ordered InGa₀.₅Al₀.₅S₃ (space group #146) was studied in SevenNet-l3i5 (machine-learned potential), where its V/N equals 20.5 Å3/atom.
Within RPBE, ordered In₀.₅Ga₀.₅P₀.₅Sb₀.₅ (space group #25) (in the InGaAsSb lattice) (remark: doubtful: the gap is so narrow that the bands may be crossed or inverted) is found to have a theoretical lowest direct band-gap energy E_dir of 0.284 eV.
Sn₃Ge₂C₉ (space group #160) was studied in PET-OMat-S (machine-learned potential), where its lowest zone-centre optic mode frequency (negative when imaginary) equals 32.21 cm^-1.
Experiment gives Al2O3 (phase not stated) a band gap of 8.8 eV. Al₂O₃ (space group #160) was studied in HSE06@PBE, where its theoretical VBM–CBM gap equals 6.00 eV.
AlB2-type TaB₂ (in the MoB₂ lattice) was studied in revTPSS, where its density of states N(E) averaged over approximately EF ± 0.2 eV equals 0.316 states/eV per atom and its mean magnitude of the group velocity on the Fermi surface equals 9.205 10⁵ m/s.
CSi₃ (space group #160) (+1.2% (0001) biaxial strain) was studied in MACE-MPA-0 (machine-learned potential), where its V/N equals 14.9 Å3/atom.
NbZr₅C₃N₃ (space group #156) was studied in MACE-MPA-0 (machine-learned potential), where its bulk elastic modulus equals 259 GPa.
Within SevenNet-l3i5 (machine-learned potential), MoTiN (space group #5) is found to have a transverse wave speed cT in a polycrystalline solid of 3.450 km s⁻¹ and a Debye temperature from elastic constants of 500.9 K.
antifluorite SnMg₂ (space group #225) (2 GPa) was studied in PBE, where its density of states N(E) averaged over approximately EF ± 0.2 eV equals 0.070 states/eV per atom.
ordered Cd₀.₅Zn₀.₅S (space group #156) (+1.5% (0001) biaxial strain) was studied in PBE, where its theoretical lowest direct band-gap energy E_dir equals 1.280 eV.
Within SevenNet-0 (machine-learned potential), InGaSn2O6 (space group R3) (remark: without LO-TO splitting) is found to have a maximum zone-center phonon frequency (no LO-TO splitting) of 603 cm^-1.
ordered PtPdSi₁.₅Ge₀.₅ (space group #6) was studied in PBEsol+SOC, where its density of states N(E) averaged over approximately EF ± 0.2 eV equals 0.282 states/eV per atom.
Within r²SCAN, Al₃PAsSb (space group #44) is found to have a lattice constant a of 4.085 Å, a b of 4.086 Å, a cell parameter along the c axis of 17.30 Å, a D_calc of 3.549 g/cm³ and a mean NN distance of 2.471 Å.
beta-Ti was studied in PBEsol, where its density of states N(E) averaged over approximately EF ± 0.2 eV equals 2.133 states/eV per atom, its mean magnitude of the group velocity on the Fermi surface equals 3.119 10⁵ m/s, its C11 equals 103.4 GPa, its C12 equals 120.1 GPa and its C44 equals 38.83 GPa.
Within PET-MAD-S 1.6 (machine-learned potential), Al₂Sc₂YN₅ (space group #166) (remark: without LO-TO splitting) is found to have a maximum zone-center phonon frequency (no LO-TO splitting) of 737 cm^-1.
ZnCd₅SSe₅ (space group #8) (-1.2% [010] uniaxial strain) was studied in r²SCAN, where its V/N equals 27.1 Å3/atom.
zinc blende GeC (-1.5% (110) biaxial strain) was studied in PBEsol, where its mh* (harmonic average over directions) equals 0.356 m₀, its E(ε) − E(0) equals 8.032 meV/atom and its average in-plane normal stress (+ tensile, − compressive) equals -7.252 GPa.
NiHo₂As₂ (space group #194) was studied in PBE, where its formation energy from the elements equals -1.24 eV per atom.
ordered Hf₀.₂₅Zr₀.₂₅Ti₀.₅O₂ (space group #6) (+1.5% [010] uniaxial strain) was studied in PBEsol, where its lattice constant a equals 5.621 Å, its b equals 3.403 Å, its cell parameter along the c axis equals 7.171 Å, its D_calc equals 6.381 g/cm³, its mean NN distance equals 1.965 Å and its minimum first-shell distance around O equals 1.885 Å.
Within r²SCAN, Pd3Pt2NiGe3 (space group Pm) is found to have a density of states N(E) averaged over approximately EF ± 0.2 eV of 0.229 states/eV per atom.
In₃Mg (space group #123) (relaxed from Cmmm) was studied in PBE, where its C33 equals 52.66 GPa, its C44 equals 10.04 GPa, its energy relative to the P4/mmm phase equals 0.00 meV/atom, its ν_VRH equals 0.370, its speed of sound (longitudinal, polycrystalline) equals 2.889 km s⁻¹ and its transverse wave speed cT in a polycrystalline solid equals 1.312 km s⁻¹.
Within PBEsol, TaCu (space group C2/m) (-1% uniaxial strain along [100]) is found to have a theoretical VBM–CBM gap of 0.00 eV.
Experimentally, SiO2 (P41212) has a volume of 14.27 Å³/atom (diffraction). Within rVV10, alpha-cristobalite SiO₂ (space group #92) is found to have a V/N of 13.9 Å3/atom.
ordered Ti₀.₅Zr₀.₅SiO₄ (space group #119) was studied in MACE-MPA-0 (machine-learned potential), where its formation energy from the elements equals -3.08 eV per atom.